Computed values

PBEsol gives cubic MnRhNiSn (#216) (external pressure of 20 GPa) a cell volume per atom of 13.0 Å^3/atom.

r2SCAN predicts that orthorhombic ordered Sn0.5Ge0.5N (#46) has a cell volume per atom of 13.9 Å^3/atom.

PBE+D3(BJ) predicts that TaMoS4 (P-6m2) has a cell volume per atom of 18.0 Å^3/atom.

In the lab, CsSnI3 (Pnma) shows a volume of 43.59 Å³/atom (300 K, diffraction). SevenNet-l3i5 (machine-learned potential) predicts that alpha-CsSnI3 (Pm-3m) has a cell volume per atom of 49.7 Å^3/atom.

PET-MAD-S 1.6 (machine-learned potential) gives orthorhombic Ti2TaVSi8 (#21) a cell volume per atom of 13.6 Å^3/atom.

SevenNet-0 (machine-learned potential) gives tetragonal PbSrHf2O6 (#99) a cell volume per atom of 14.4 Å^3/atom.

PBE+D3(BJ) predicts that monoclinic BiSbS3 (#8) has a cell volume per atom of 24.2 Å^3/atom.

LDA predicts that trigonal Pb2CdS3 (#164) has a cell volume per atom of 23.2 Å^3/atom.

When Mg2SiO4 (Pnma) is measured, the volume is 10.34 Å³/atom (diffraction). r2SCAN gives forsterite (Mg2SiO4) (Pnma) a cell volume per atom of 10.3 Å^3/atom.

PBEsol predicts that orthorhombic TaRuIrCo (#47) (ε_[100] = +0.8%, uniaxial) has a cell volume per atom of 13.6 Å^3/atom.

PBEsol gives monoclinic Pd2Ni2AuIn5 (#6) ((001) in-plane biaxial strain of +2%) a cell volume per atom of 18.5 Å^3/atom.

PBEsol gives trigonal In3As2Sb (#156) a cell volume per atom of 30.3 Å^3/atom.

SCAN gives cubic FeCoZnSi (#216) a cell volume per atom of 11.7 Å^3/atom.

PBE+D3 predicts that SnGeS2Te2 (Pm) (at 4.5 GPa) has a cell volume per atom of 23.1 Å^3/atom.

MACE-MPA-0 (machine-learned potential) predicts that rhombohedral V3Sb2 (#166) ((0001) in-plane biaxial strain of -1%) has a cell volume per atom of 17.7 Å^3/atom.

Measurements on unstrained NiSi (Pnma) find a volume of 12.10 Å³/atom (diffraction). PBEsol predicts that MnP-type NiSi (#62) ((001) in-plane biaxial strain of +1.5%) has a cell volume per atom of 12.0 Å^3/atom.